Computed values

Ca3LaSe4 in Cmmm was studied in MS-B86bl (remark: doubtful: it includes the strain energy of another functional's geometry), where its ΔEf equals -1.99 eV/atom.

TiSn2S4Se2 in No. 164 (lattice fixed to that of HfSn2S4Se2) was studied in HSE06+D3(BJ), where its calculated E_gap equals 1.27 eV.

Within rVV10, Cd2Sn2Se3Te in No. 38 is found to have a volume of 28.2 Å3/atom.

BiTe in No. 123 was studied in MS1, where its volume equals 32.8 Å3/atom. When BiTe (P-3m1) is measured, the volume is 33.89 Å³/atom (diffraction).

Within MVS, Rh2RuAl4 in No. 160 (under biaxial strain of +1% in the (0001) plane) (remark: doubtful: the average over energy may be far from the value at the Fermi level itself, and can even change the other way) is found to have an electronic density of states near the Fermi level (within about 0.2 eV) of 0.618 states/eV per atom.

Within HSE06+D3, Si6H12N3OP in No. 160 is found to have a calculated lowest direct bandgap of 3.900 eV.

Zn3AsCl3 in No. 6 was studied in r2SCAN, where its hole effective mass mh* harmonically averaged over directions equals 0.340 m_0, its Hill-averaged shear modulus GH equals 12.79 GPa, its E_VRH equals 33.31 GPa, its Poisson's ratio (Hill) equals 0.302 and its polycrystalline longitudinal sound velocity equals 3.575 km s⁻¹.

Within PBEsol, Ag5In3 in No. 12 (remark: doubtful: the cells may differ in a second way, such as a distortion that only some of them made, so their differences needn't come from the stated change) is found to have an electronic density of states near the Fermi level (within about 0.2 eV) of 0.284 states/eV per atom.

Within MACE-MPA-0 (machine-learned potential), HfZr2NiSi4 in No. 6 (under biaxial strain of -2.25% in the (010) plane) is found to have a volume of 15.9 Å3/atom.

Within HSE06, Cd3Zn5S6Te2 in No. 156 is found to have a ΔEf of -0.77 eV/atom.

NaNiO2 in No. 13 was studied in PBEsol+DMFT, where its largest screened d-shell local moment in the paramagnetic phase equals 0.976 μ_B and its highest instantaneous on-site magnetic moment of the d electrons equals 1.322 μ_B.

MnAu5 in No. 59 (spin-polarized, FM) was studied in LDA, where its electronic density of states near the Fermi level (within about 0.4 eV) equals 0.404 states/eV per atom, its spin polarization near the Fermi level equals -30.71 % and its maximum site-projected spin moment equals 3.832 μ_B.